HfNbN2 (space group Imma), at 2.5 GPa by GGA-PBE => average DOS within approximately ±0.4 eV of the Fermi level 0.360 states/eV per atom
AlCuCoRu (space group F4̄3m) by MACE-MPA-0 (machine-learned potential) => formation energy from the elements -0.12 eV atom⁻¹
LiInO (space group P4/mmm) by GGA-PBEsol => average DOS within approximately ±0.2 eV of the Fermi level 0.154 states/eV per atom, Fermi-surface average of vF 7.776 10⁵ m/s
In₃Au₃Zr₂ (space group Amm2) by SevenNet-l3i5 (machine-learned potential) (remark: without LO-TO splitting) => top zone-centre optical mode 172 1/cm
Sn2SbAuTe5 (space group P3m1) by GGA-PBEsol => average DOS within approximately ±0.2 eV of the Fermi level 0.613 states/eV per atom
AlBN₂ (space group Pmc2₁) by GW (G0W0@PBE) => calculated energy gap 5.49 eV
Co₂Si₂O₇ (space group C2/c) by PBE+U => net magnetization 0.00 μB per atom
Ta₂GeTe (space group Imm2), +1.5% biaxial strain in the (010) plane by GGA-PBEsol => volume 19.3 Å^3/atom
TiCaO₂Te (space group P3m1), +2.25% shear strain between [0001] and [1-100] by SevenNet-0 (machine-learned potential) => elastic strain energy 1.003 meV per atom, shear stress τ 0.844 GPa
Al₄N₂PAs (space group Imm2) by LDA => calculated energy gap 0.00 eV
CsB2C6 (space group Amm2) by PET-OMat-S (machine-learned potential) => formation energy from the elements -0.09 eV atom⁻¹
ordered Sn₀.₅Ge₀.₅P (space group R3m) by PBE+D3(BJ) => CBM effective mass 0.32 m0
GeCr4O7 (space group P63) by PBE+U => largest atomic spin magnetic moment 3.490 Bohr magnetons
ZrHf₂Se₆ (space group P3̄m1), +0.8% biaxial strain in the (0001) plane by LDA (remark: doubtful: the gap is so narrow that the bands may be crossed or inverted) => calculated energy gap 0.08 eV
B1 indium nitride by GGA-PBE => incompressibility 155 GPa [experiment: bulk modulus = 170 GPa (rocksalt)]
WTeMo₂O₁₂ (space group Cm), -1.5% biaxial strain in the (001) plane, other dimensions held by GGA-PBEsol => mean NN distance 1.807 angstrom, minimum distance from W to its nearest neighbors 1.778 angstrom, maximum distance from W to its first-shell neighbors 2.097 angstrom
titanium dioxide (TiO₂) (space group P3₁21), -0.8% uniaxial strain along [1-100] by GFN1-xTB (tight binding) => calculated energy gap 3.13 eV [experiment: unstrained TiO2 (anatase, I41/amd): band gap = 3.2 eV]
Al₂InSb₃ (space group Imm2) by GGA-PBE => volume 32.1 Å^3/atom
Mo₂NbVO₁₀ (space group P4mm) by CHGNet 0.3.0 (machine-learned potential) (remark: doubtful: it relaxed to a cell whose proportions differ from the given one's by over 8%) => C44 18.64 GPa, VRH Poisson's ratio 0.351, speed of sound (longitudinal, polycrystalline) 4.563 km/s, polycrystalline transverse sound velocity 2.189 km/s, Debye temperature from elastic constants 301.5 K
ordered HgS₀.₆Se₀.₄ (space group R3m), -1% biaxial strain in the (0001) plane by GGA-PBEsol => elastic strain energy 1.518 meV per atom, mean in-plane normal stress in the tension-positive convention -0.873 GPa
Ti₃HfSi₂Ge₂ (space group Pm) by r²SCAN (remark: doubtful: it includes the strain energy of another functional's geometry) => formation energy from the elements -0.69 eV atom⁻¹
rock-salt YAs (space group Fm-3m) by PET-MAD-S 1.6 (machine-learned potential) => volume 24.6 Å^3/atom [experiment: volume = 24.21 Å³/atom (diffraction)]
OsPAs (space group Pmn2₁) by GGA-PBE => CBM effective mass 0.81 m0
B27 titanium monosilicide, +3% biaxial strain in the (010) plane by GGA-PBEsol => length of lattice vector a 6.646 angstrom, b-axis length 3.545 angstrom, length of lattice vector c 5.113 angstrom, density 4.188 g/cm^3, mean NN distance 2.485 angstrom, minimum distance from Ti to its nearest neighbors 2.572 angstrom [experiment: TiSi (Pnma): a = 6.55, b = 3.64, c = 4.99 Å (published cell of synthetic TiSi, on the paper's own axes); unstrained TiSi (Pnma): density = 4.21 g/cm³ (X-ray)]